{"compound": "Ti6Ga2O", "space_group": "Fm-3m", "method": "r2SCAN", "ΔEf [eV/atom]": -0.96}
{"compound": "Ir3CuAl6", "space_group": "P3m1", "system": "(0001) biaxial strain, ε = +1%", "method": "r2SCAN", "lattice constant a [Å]": 4.205, "c-axis length [Å]": 10.18, "mass density [g/cc]": 8.541, "mean nearest-neighbour distance [Å]": 2.491, "smallest first-neighbour distance of aluminum [Å]": 2.428, "maximum first-shell Al–neighbour separation r_max [Å]": 3.188}
{"compound": "SrCa3Pt2Pd", "space_group": "R3m", "system": "R3m order with 25% unlike pairs", "method": "OFR2", "remark": "doubtful: it includes the strain energy of another functional's geometry", "ΔEf [eV/atom]": -0.71}
{"compound": "C2H7N3O2", "space_group": "P-1", "system": "external pressure of 4 GPa", "method": "HISS", "conduction-band effective mass [m_e]": 2.67}
{"compound": "RaAgSF", "space_group": "P4/nmm", "method": "PBEsol", "elastic-constant Debye temperature TD [K]": 223.4}
{"compound": "NbRu2Al", "space_group": "P4/mmm", "method": "MACE-MPA-0 (machine-learned potential)", "atomic volume [A^3/atom]": 14.9, "expt.": "NbRu2Al (Fm-3m): volume = 14.43 Å³/atom (diffraction)"}
{"compound": "Sr2Ta2O7", "space_group": "C2/m", "method": "evGW0@r²SCAN", "calculated minimum vertical band gap [eV]": 6.824, "expt.": "Sr2Ta2O7 (Cmcm): band gap = 4.6 eV (powder)"}
{"compound": "Sc6ZrTiO2", "space_group": "Cm", "system": "keeping the Sc6HfZrO2 lattice", "method": "r2SCAN", "near-Fermi-level density of states (DOS, window half-width ≈ 0.2 eV) [states/eV per atom]": 1.123, "polycrystalline shear modulus in the Voigt-Reuss-Hill approximation [GPa]": 46.50, "Young's modulus (Voigt–Reuss–Hill average) [GPa]": 117.4, "isotropic Poisson ratio (VRH)": 0.262, "longitudinal sound speed in the polycrystalline material [km s⁻¹]": 6.123, "transverse acoustic velocity vT in polycrystalline form [km s⁻¹]": 3.478}
{"compound": "C12H16NiO2S8", "space_group": "P-1", "system": "external pressure of 4 GPa", "method": "r²SCAN+D3(BJ)", "remark": "without LO-TO splitting", "maximum zone-center phonon frequency (no LO-TO splitting) [cm-1]": 3157}
{"compound": "Sc4ZrNi5", "space_group": "P4/mmm", "system": "[001]–[100] shear strain: +1.5%", "method": "r2SCAN", "near-Fermi-level density of states (DOS, window half-width ≈ 0.2 eV) [states/eV per atom]": 0.749, "strain-induced change in total energy [meV/atom]": 0.580, "shear stress [GPa]": 0.769}
{"compound": "CsAgCdS2", "space_group": "P2/c", "method": "r²SCANh", "calculated minimum vertical band gap [eV]": 3.209, "expt.": "CsAgCdS2 (alloy, I4/mmm): band gap = 2.42 eV (diffuse reflectance)"}
{"compound": "MnNiGe", "space_group": "P6_3/mmc", "method": "PBEsol", "atomic volume [A^3/atom]": 12.0}
{"compound": "MnTiMoCo", "space_group": "P4mm", "method": "PET-OMat-S (machine-learned potential)", "C44 [GPa]": 67.80, "isotropic Poisson ratio (VRH)": 0.296, "longitudinal sound speed in the polycrystalline material [km s⁻¹]": 5.637, "transverse acoustic velocity vT in polycrystalline form [km s⁻¹]": 3.034, "elastic-constant Debye temperature TD [K]": 423.4}
{"compound": "Cd3AlGa2Bi3Te3", "space_group": "Cc", "method": "r2SCAN", "ΔEf [eV/atom]": -0.27}
{"compound": "layered LiNbO2", "system": "uniaxial [11-20] strain of -1.2%", "method": "Hartree-Fock", "calculated band gap [eV]": 8.30}
{"compound": "Mg4PdHg2", "space_group": "R-3m", "system": "keeping the Mg4PdZn2 lattice", "method": "MACE-MPA-0 (machine-learned potential)", "C44 [GPa]": 24.00, "isotropic Poisson ratio (VRH)": 0.353, "longitudinal sound speed in the polycrystalline material [km s⁻¹]": 4.017, "transverse acoustic velocity vT in polycrystalline form [km s⁻¹]": 1.917, "elastic-constant Debye temperature TD [K]": 241.3}
{"compound": "NbMoSi2C4", "space_group": "P3m1", "method": "r2SCAN", "remark": "doubtful: it includes the strain energy of another functional's geometry", "ΔEf [eV/atom]": 0.04}
{"compound": "IrAu7", "space_group": "Fm-3m", "method": "mBEEF", "atomic volume [A^3/atom]": 16.4}
{"compound": "ordered Hf0.5Ti1.5N", "space_group": "Imma", "method": "r2SCAN", "near-Fermi-level density of states (DOS, window half-width ≈ 0.4 eV) [states/eV per atom]": 0.456}
{"compound": "ZnTe", "space_group": "F-43m", "method": "PBEsol", "conduction-band effective mass [m_e]": 0.09, "expt.": "electron mass = 0.13 m_e"}
{"compound": "Hf2Zr2CN3", "space_group": "R-3m", "method": "vdW-DF-cx", "ΔEf [eV/atom]": -1.78}
{"compound": "Hf2V2SiGe", "space_group": "Cmmm", "method": "PBEsol", "near-Fermi-level density of states (DOS, window half-width ≈ 0.4 eV) [states/eV per atom]": 0.566, "total-energy difference E − E(ordered Cmcm) [meV/atom]": -2.554}
{"compound": "HfSeS4", "space_group": "P2/m", "method": "PET-OMAD-S+D3(BJ) (machine-learned potential)", "remark": "without LO-TO splitting", "maximum zone-center phonon frequency (no LO-TO splitting) [cm-1]": 335}
{"compound": "Co2Sn3Pb", "space_group": "Fmm2", "system": "on the lattice of Rh2Sn3Pb", "method": "r2SCAN", "B0 [GPa]": 65}
{"compound": "InAl7N2P6", "space_group": "Pmm2", "system": "uniaxial [010] strain of -1.2%", "method": "PET-OMAD-S (machine-learned potential)", "atomic volume [A^3/atom]": 17.9}
{"compound": "ReF6", "space_group": "R-3", "method": "r²SCAN+D3(BJ)", "calculated band gap [eV]": 0.36}
{"compound": "RbLiMoO4", "space_group": "P6_3", "method": "HSE06", "atomic volume [A^3/atom]": 18.5}
{"compound": "Sn3HgS4", "space_group": "P-43m", "method": "PBEsol", "remark": "doubtful: the cell is unstable against strain in DFT", "C11 [GPa]": 40.99, "C12 [GPa]": 44.22, "C44 [GPa]": -40.68}
{"compound": "V8Ru3Pd", "space_group": "P4/mmm", "method": "r2SCAN", "remark": "doubtful", "polycrystalline shear modulus in the Voigt-Reuss-Hill approximation [GPa]": 101.0, "Young's modulus (Voigt–Reuss–Hill average) [GPa]": 263.2, "C11 [GPa]": 379.9, "C12 [GPa]": 154.8, "C13 [GPa]": 153.1, "C33 [GPa]": 332.8}
{"compound": "Cs2Na2HfS4", "space_group": "C222", "method": "MS2", "remark": "doubtful: it includes the strain energy of another functional's geometry", "ΔEf [eV/atom]": -1.47}
{"compound": "VCu3", "space_group": "Pmmn", "method": "PET-OMat-S (machine-learned potential)", "remark": "without LO-TO splitting", "maximum zone-center phonon frequency (no LO-TO splitting) [cm-1]": 269}
{"compound": "V6CrGe", "space_group": "Pm-3", "system": "uniaxial [001] strain of +1.2%", "method": "r2SCAN", "near-Fermi-level density of states (DOS, window half-width ≈ 0.2 eV) [states/eV per atom]": 0.796, "strain-induced change in total energy [meV/atom]": 1.599, "uniaxial stress (tension positive) [GPa]": 3.268}